{"formula": "AuSn", "sg": "P-6m2", "xc": "PBEsol", "electronic density of states near the Fermi level (within about 0.2 eV) [states/eV per atom]": 0.444, "⟨v_F⟩ [10⁵ m/s]": 10.28, "G_H [GPa]": 2.57, "Young's modulus E in the Hill approximation [GPa]": 7.63, "elastic stiffness c11 [GPa]": 76.24, "elastic stiffness c12 [GPa]": 67.75, "measured": "AuSn (P63/mmc): Young's modulus 71 GPa (resonance)"}